formula  symmetry  theory  volume [Å3/atom]  experiment
HfNb5C6  C2/m  r²SCAN  11.4  -
CsGdMo2O8  Pccm  r²SCAN  16.5  CsGdMo2O8 (P2/c): volume 16.25 Å³/atom (300 K, diffraction)
Cr15Ta16O84(SO4)  R3m  r2SCAN+rVV10  13.9  -
Pb3TeSe2  P-3m1  vdW-DF3-opt2  30.9  -